r2SCAN+rVV10 gives the (210) facet of MoTi4Te4 (I4/m, No. 87) a surface energy of 0.54 J/m².
r2SCAN predicts that La2MgFeO6 (C2/m) has a largest atomic moment of 3.09 μB and a magnetisation of 0.00 T.
r2SCAN+rVV10 gives NiAs-type NiTe (P63/mmc, No. 194) a net magnetic moment of 0.00 μB per atom.
r2SCAN+D4 predicts that tetragonal LiNH2 has a volume of 7.7 Å³ per atom. As measured, LiNH2 (I-4) has a volume of 8.13 Å³/atom (diffraction).
r2SCAN+U predicts that MnSrO2I (Cmcm, No. 63) has a formation energy of -2.31 eV per atom.
r2SCAN+rVV10 predicts that the (01-12) facet of ilmenite TiMgO3 has a surface energy of 1.54 J/m².
r2SCAN gives Pb4Tl2Ba (C2/m, No. 12) a bulk modulus of 34 GPa.
r2SCAN+rVV10 predicts that Ga2CaTe4 (Cccm, No. 66) has a volume of 31.1 Å³ per atom.
r2SCAN gives the (10-2) surface of SrLaFeRuO6 (Pc) a surface energy of 1.41 J/m².
r2SCAN's bands fitted to HSE06's (with spin-orbit coupling) gives SbSiTe3 (R-3, No. 148) (temperature: 300, bands: hse06, carriers: holes, doping: 19) a band gap of the bands used, in HSE06 with spin-orbit coupling of 0.66 eV.
r2SCAN gives CdZnS2 (P-4m2) a formation energy of -0.88 eV per atom.
r2SCAN predicts that NaCl-type HfB has a density of 11.18 g/cm³, a cohesive energy of 6.78 eV/atom and a states at Fermi level of 0.512 per eV per atom. Measurements on HfB (Fm-3m) find a density of 12.8 g/cm³ (cubic).
r2SCAN+rVV10 predicts that tetragonal LiBO2 has a formation energy of -2.60 eV per atom. Measurements on LiBO2 (P21/c) find a formation enthalpy of -1019.2 kJ/mol (298.15 K).
r2SCAN predicts that Al2Ru2LaB (P4/mmm, No. 123) has a volume of 16.8 Å³ per atom. Experimentally, it has a volume of 16.73 Å³/atom (295 K, diffraction).
r2SCAN+U predicts that kagome-staircase V2Mn3O8 has a shear modulus of 50 GPa and a Young's modulus of 132 GPa.
r2SCAN predicts that clinopyroxene MgGeO3 (C2/c, No. 15) has a shear modulus of 74 GPa and a Young's modulus of 186 GPa.